First-principles data

Q: What does MACE-MPA-0 (machine-learned potential) give for rhombohedral ordered Zr0.25Ti0.75N (R-3m) (-1.6% biaxial strain parallel to (0001))?
A: The mean atomic volume is 10 Å3/atom.

Task: estimate the PET-OMat-S (machine-learned potential) result for L12 Fe3Ge.
Answer: mean atomic volume 12 Å3/atom
As measured, Fe3Ge (P63/mmc) has a volume of 12.21 Å³/atom (diffraction).

Q: What does DFT (PBE) give for HfAgGa2 (P4/mmm) (-1.5% biaxial strain in the (001) plane)?
A: The mean atomic volume is 17 Å3/atom.

Task: estimate the DFT (PBEsol) result for HfSi (Cmmm).
Answer: mean atomic volume 17 Å3/atom
As measured, HfSi (Pnma) has a volume of 16.97 Å³/atom (diffraction).

Task: estimate the DFT (PBEsol) result for rock-salt SiC (Fm-3m).
Answer: mean atomic volume 8 Å3/atom
Experiment gives SiC (51-layer polytype, R3m) a volume of 10.34 Å³/atom (diffraction).

Task: estimate the MACE-MPA-0 (machine-learned potential) result for cubic hafnium silicate (HfSiO4) (F-43m).
Answer: mean atomic volume 23 Å3/atom
When HfSiO4 (I41/amd) is measured, the volume is 10.73 Å³/atom (diffraction).

Task: estimate the MACE-MPA-0 (machine-learned potential) result for cubic ordered NaBr0.75Cl0.25 (Pm-3m).
Answer: mean atomic volume 27 Å3/atom

Task: estimate the r2SCAN meta-GGA result for rhombohedral gallium nitride (GaN) (R-3m).
Answer: mean atomic volume 12 Å3/atom
In the lab, GaN (P63mc) shows a volume of 11.52 Å³/atom (diffraction).

Task: estimate the DFT (PBEsol) result for trigonal HfNb2O6 (P-3m1).
Answer: mean atomic volume 10 Å3/atom

Task: estimate the SevenNet-l3i5 (machine-learned potential) result for monoclinic InGa2AlO6 (Cm) (+0.75% biaxial strain parallel to (010)).
Answer: mean atomic volume 12 Å3/atom

Q: What does GFN1-xTB (tight binding) give for orthorhombic ordered Si0.5Ge0.5C7 (Imm2) (-0.75% biaxial strain parallel to (100))?
A: The mean atomic volume is 7 Å3/atom.

Task: estimate the PBE+D3(BJ) result for HfZrS2Se2 (P-3m1) (+3% uniaxial strain along [1-100]).
Answer: mean atomic volume 23 Å3/atom

Q: What does PET-MAD-S 1.6 (machine-learned potential) give for Ba3Si6N2O12 (P-3) (-2% uniaxial strain along [1-100])?
A: The mean atomic volume is 14 Å3/atom.

Task: estimate the MACE-MPA-0 (machine-learned potential) result for rhombohedral nickel oxide (NiO) (R-3m) (+2.4% biaxial strain parallel to (11-20)).
Answer: mean atomic volume 10 Å3/atom
Experiment gives unstrained NiO (Fm-3m) a volume of 9.11 Å³/atom (diffraction).

Task: estimate the GFN1-xTB (tight binding) result for rhombohedral ordered In0.4Ga0.6P (R3m) (P = 4 GPa).
Answer: mean atomic volume 23 Å3/atom

Task: estimate the SevenNet-0 (machine-learned potential) result for tetragonal ordered Hf0.75Ti0.25O2 (I-42m).
Answer: mean atomic volume 11 Å3/atom